Computed values

We ran LDA on MgCdSc₃Ag [I4/mmm, No. 139] and found that its D(E) averaged from about 0.4 eV below to about 0.4 eV above E_F is 1.086 states/eV per atom.
When AgGaTe₂ [Amm2, No. 38] (under uniaxial strain of -1.6% in the [010] direction) is calculated with PBEsol, the average volume per atom is 30.2 Å^3/atom. In the lab, unstrained AgGaTe2 (I-42d) shows a volume of 29.51 Å³/atom (diffraction).
When CdHg₃Zn₄Te₈ [P3m1, No. 156] is calculated with r2SCANh, the calculated band gap E_g is 0.87 eV.
We ran PBEsol on Sr₂CaSnO [P4/mmm, No. 123] and found that its ΔE_f is -1.61 eV/atom.
When Hf₃Pd₅ [P4/mmm, No. 123] is calculated with r2SCAN, the ΔE_f is -0.82 eV/atom.
When V₅CrFe₄ [P4/mmm, No. 123] is calculated with PBEsol (remark: doubtful), the G_VRH is 77.83 GPa, the isotropic Young's modulus in the Voigt–Reuss–Hill (VRH) scheme is 210.9 GPa, the single-crystal elastic constant C11 is 352.2 GPa, the single-crystal elastic constant C12 is 184.0 GPa, the single-crystal elastic constant C13 is 193.1 GPa and the single-crystal elastic constant C33 is 336.4 GPa.
We ran PBEsol on BaSrAgP [F4̄3m, No. 216] and found that its k at 193 nm is 1.781 and its birefringence (n_e − n_o) is 0.000.
When Ta₂WFe [P4/mmm, No. 123] (ferromagnetic (001) planes stacked antiferromagnetically) is calculated with LDA, the D(E) averaged from about 0.4 eV below to about 0.4 eV above E_F is 0.779 states/eV per atom, the max. atomic spin moment m_s is 0.531 μB and the ΔE relative to the FM-initialized calculation is 1.15 meV per Fe atom.
When HfPtNi4 [F-43m] (+2.25% shear strain between [001] and [110]) is calculated with MS0, the D(E) averaged from about 0.2 eV below to about 0.2 eV above E_F is 0.819 states/eV per atom.
We ran r2SCAN+D3(BJ) on Sb₄TeSe₃I₄ [P3m1, No. 156] and found that its average volume per atom is 33.9 Å^3/atom.
We ran PBEsol+DMFT on TiCrIrZn [F4̄3m, No. 216] and found that its largest persistent d-electron local moment in the paramagnet is 3.108 μB and its largest instantaneous d-shell magnetic moment is 3.408 μB.
We ran HSE06 on ZrFeCo4 [F-43m] (-3.6% biaxial strain in the (001) plane) and found that its D(E) averaged from about 0.2 eV below to about 0.2 eV above E_F is 0.482 states/eV per atom, its spin polarization ratio near the Fermi energy is -21.97 % and its max. atomic spin moment m_s is 3.272 μB.
When FeCo₂Ga₃ [P4/mmm, No. 123] ((001) in-plane biaxial strain of +1%) is calculated with SevenNet-0 (machine-learned potential), the average volume per atom is 12.2 Å^3/atom.
We ran rSCAN on MnFePtNi [P4mm, No. 99] (under 6 GPa) (remark: not the ground state) and found that its calculated band gap E_g is 0.00 eV.
When SnGe₂Si₂ [Imm2, No. 44] (under uniaxial strain of +4.5% in the [100] direction) is calculated with PBEsol, the D(E) averaged from about 0.2 eV below to about 0.2 eV above E_F is 0.067 states/eV per atom, the total energy per atom referenced to zero strain is 15.09 meV/atom and the uniaxial stress (tension positive) is 4.408 GPa.
When C₆H₄BCl₃N₂Te [C2/m, No. 12] is calculated with rVV10 (remark: without LO-TO splitting), the maximum zone-center phonon frequency (no LO-TO splitting) is 3153 cm⁻¹.